Computed values

## chalcopyrite AgGaS2 (I-42d)
r2SCAN results
volume per atom: 21.5 Å³/atom
lab value: volume 21.30 Å³/atom (diffraction)

## hexagonal BeIn2P2S (P-6m2)
PET-MAD-S 1.6+D3(BJ) (machine-learned potential) results
volume per atom: 22.4 Å³/atom

## cubic CuFe2S4 (Fd-3m), at 1.5 gigapascals
r2SCAN results
volume per atom: 15.3 Å³/atom

## β-MoGe2 (I4/mmm)
SevenNet-l3i5 (machine-learned potential) results
volume per atom: 15.4 Å³/atom
lab value: MoGe2 (Pnma): volume 15.65 Å³/atom (diffraction)

## anatase-type ZrO2 (I41/amd)
LDA results
volume per atom: 14.0 Å³/atom
lab value: ZrO2 (P21/c): volume 11.70 Å³/atom (diffraction)

## zincblende InSb
r2SCAN results
volume per atom: 35.3 Å³/atom
lab value: volume 33.85 Å³/atom (diffraction)

## monoclinic CrTiCN (Cm), +0.75% biaxial strain parallel to (001)
PBEsol results
volume per atom: 9.1 Å³/atom

## hcp Ni, -0.8% biaxial strain parallel to (11-20)
ADP (force field) results
volume per atom: 10.8 Å³/atom
lab value: unstrained Ni (Fm-3m): volume 10.94 Å³/atom (293 K, diffraction)

## tetragonal Fe6PtNi (P4/mmm)
PBEsol results
volume per atom: 11.8 Å³/atom

## PbGePBr (Pmn21), +1% biaxial strain in the (010) plane
rev-vdW-DF2 results
volume per atom: 25.9 Å³/atom

## hexagonal Zn2Sn3O8 (P6_3mc), -1% biaxial strain parallel to (0001)
SevenNet-0 (machine-learned potential) results
volume per atom: 12.6 Å³/atom

## trigonal Al3AsSb2 (P3m1), -3% biaxial strain parallel to (10-10)
PBEsol results
volume per atom: 26.1 Å³/atom

## rhombohedral CdSiN2 (R3m)
PBEsol results
volume per atom: 12.1 Å³/atom

## WMoAl10 (P312)
PBEsol results
volume per atom: 15.2 Å³/atom

## hexagonal LuCo4B (P6/mmm)
r2SCAN results
remark: doubtful
volume per atom: 11.9 Å³/atom

## BaTiS3 (Pm-3m)
MACE-MPA-0 (machine-learned potential) results
volume per atom: 22.4 Å³/atom
lab value: BaTiS3 (P63/mmc): volume 22.92 Å³/atom (diffraction)

## monoclinic ordered Sb2Se0.5Te2.5 (Cm), at 3 gigapascals
PBEsol+D3 results
volume per atom: 28.3 Å³/atom

## orthorhombic ordered In0.5Al0.5Sb0.5As1.5 (Imm2)
r2SCAN results
volume per atom: 28.4 Å³/atom

## rhombohedral Ge2C3 (R3m), at 2 gigapascals
rVV10 results
volume per atom: 11.4 Å³/atom

## orthorhombic CaF2
rev-vdW-DF2 results
volume per atom: 12.3 Å³/atom
lab value: CaF2 (Fm-3m): volume 13.59 Å³/atom (298 K, diffraction)

## trigonal CdMn2Te3 (P3m1), -2% strain applied along the [0001] axis
PBE results
volume per atom: 25.4 Å³/atom

## monoclinic ordered WS1.25Se0.75 (Cm), -1% strain applied along the [001] axis
PET-MAD-S 1.6+D3(BJ) (machine-learned potential) results
volume per atom: 18.8 Å³/atom

## orthorhombic HfMoSi4 (Cmme)
r2SCAN results
volume per atom: 14.7 Å³/atom

## monoclinic Ag2CoSnO4 (C2/m), ferromagnetic
PBE results
volume per atom: 13.9 Å³/atom